Simulation summary

Formula, Space group, Case, Method, Remark, Volume [Å³/atom], experiment
orthorhombic CrV2WN4, No. 65, -, optPBE-vdW, -, 9, -
orthorhombic NiPd6Co2, No. 69, under biaxial strain of +0.75% in the (001) plane, PBEsol, -, 13, -
R-phase TiNi, No. 147, under biaxial strain of -1% in the (0001) plane, MEAM (force field), -, 13, unstrained TiNi (P-3): volume 13.66 Å³/atom (diffraction)
Nb4Ga2BC, P312, -, MACE-MPA-0 (machine-learned potential), -, 15, -
rhombohedral carbon disulfide, No. 167, external pressure of 1 GPa, PET-OMAD-S+D3(BJ) (machine-learned potential), -, 21, -
rhombohedral AlCu2Ba, No. 166, -, r²SCAN, -, 23, -
tetragonal NS2, No. 102, external pressure of 2 GPa, r2SCAN+D3(BJ), -, 18, -
CdI2-type SiS2, P-3m1, -, rev-vdW-DF2, -, 18, SiS2 (I-42d): volume 21.34 Å³/atom (diffraction)
orthorhombic Ga2In8AsPSb8, No. 21, -, PBEsol, -, 32, -
tetragonal AgGdOSe, No. 129, under biaxial strain of +1.5% in the (001) plane, PET-OMat-S+D3(BJ) (machine-learned potential), -, 18, -
Re2MoTe6, C2/m, -, rev-vdW-DF2, -, 25, -
tetragonal KCoBa2N, No. 123, -, r²SCAN, -, 27, -
chalcopyrite copper gallium telluride, -, uniaxially strained by +0.5% along [110], PET-OMat-S (machine-learned potential), -, 28, -
L10 FePt, -, under biaxial strain of +0.8% in the (001) plane, MEAM (force field), not the ground state, 13, unstrained FePt (P4/mmm): volume 13.80 Å³/atom (diffraction)
tetragonal Al5NiCo4, No. 123, -, PET-OMat-S (machine-learned potential), -, 12, -
Ge2Si3C2, R3m, -, PET-OMat-S (machine-learned potential), -, 15, -
rhombohedral Hg2Pb3SSe4, No. 160, -, PBEsol, -, 26, -
tetragonal Ru2MoNb3, No. 123, uniaxially strained by +0.75% along [001], PET-OMAD-S (machine-learned potential), -, 16, -
hexagonal ordered Hf0.5Zr0.5C, No. 194, -, SOGGA, -, 12, -
tetragonal Rh2RuHf3, No. 123, external pressure of 12 GPa, PBEsol, -, 16, -
orthorhombic Pd3V, No. 69, under biaxial strain of +1% in the (001) plane, PET-OMat-S (machine-learned potential), -, 15, unstrained Pd3V (I4/mmm): volume 14.34 Å³/atom (diffraction)
anticotunnite magnesium silicide, -, uniaxially strained by +0.8% along [001], PBEsol, -, 19, unstrained Mg2Si (Fm-3m): volume 21.22 Å³/atom (diffraction)
tetragonal OsCoCa2O6, No. 87, -, MACE-MPA-0 (machine-learned potential), -, 12, -
tetragonal Ir6CrW, No. 123, -, MACE-MPA-0 (machine-learned potential), -, 14, -
SrCd2Pt, Cmcm, -, r²SCAN, -, 24, -
trigonal Ti2VSi3C6, No. 156, external pressure of 6 GPa, r²SCAN, -, 11, -
CaAgGe, P63/mmc, -, LDA, -, 20, -
tetragonal Au3MnTi4, No. 123, -, LDA, doubtful, 15, -
tetragonal NbTlNa2O4, No. 121, -, LDA, -, 16, -
orthorhombic TlSnAgS3, No. 63, under biaxial strain of +1.6% in the (001) plane, r²SCAN, -, 25, -
triclinic C8H10ClN3O, No. 2, -, r2SCAN+D3(BJ), -, 10, "volume 10.06 Å³/atom (150 K, diffraction)"
monoclinic AlIn4P3SbAs, No. 9, "P1-ordered, unlike-pair fraction 100%", PBEsol, -, 26, -